* AlGa$_2$P$_3$ [P3m1, No. 156], uniaxial strain ∥ [0001]: +2%: PET-OMAD-S (machine-learned potential) cell volume per atom 20 A^3/atom
* layered perovskite MoSr$_2$O$_4$ [I4/mmm, No. 139]: DFT (PBEsol) cell volume per atom 14 A^3/atom
* AlCdS$_2$Cl [P2/m, No. 10], at 3 GPa: SevenNet-l3i5 (machine-learned potential) cell volume per atom 22 A^3/atom
* ordered ZrSe$_{1.5}$Te$_{0.5}$ [Cm, No. 8]: DFT (LDA) cell volume per atom 25 A^3/atom
* BeNa$_2$SiO$_4$ [Pc, No. 7]: MACE-MPA-0 (machine-learned potential) cell volume per atom 11 A^3/atom [measured: BeNa2SiO4 (Pca21): volume 10.51 Å³/atom (diffraction)]
* Ag$_3$IBr$_2$ [P-3m1, No. 164]: DFT (LDA) cell volume per atom 24 A^3/atom
* rhombohedral SnCdO$_3$: DFT (PBE) cell volume per atom 14 A^3/atom
* AlInScN$_3$ [P3m1, No. 156], +1% (0001) biaxial strain: PET-OMat-S (machine-learned potential) cell volume per atom 11 A^3/atom
* GaGeSiO$_6$ [P2, No. 3], +0.75% (010) biaxial strain: MACE-MPA-0 (machine-learned potential) cell volume per atom 17 A^3/atom
* ordered TiTa$_{0.5}$Nb$_{0.5}$Al$_6$ [Pmmm, No. 47]: DFT (r2SCAN) cell volume per atom 16 A^3/atom
* GaZn$_2$Mg$_6$N [P4/mmm, No. 123]: DFT (r2SCAN) cell volume per atom 20 A^3/atom
* InGa3As4 [P-4m2]: DFT (PBEsol) cell volume per atom 24 A^3/atom
* AgPtTa$_3$W$_3$ [Pmmm, No. 47]: r²SCAN+SOC cell volume per atom 17 A^3/atom
* Sn$_3$CdO$_4$ [P4mm, No. 99]: DFT (LDA) cell volume per atom 16 A^3/atom
* Al$_3$PAsSb [P3m1, No. 156], -1.5% (0001) biaxial strain: PET-MAD-S 1.6 (machine-learned potential) cell volume per atom 24 A^3/atom
* ReMoS$_3$Te [P3m1, No. 156], -1% (0001) biaxial strain: PBE+D3(BJ) cell volume per atom 18 A^3/atom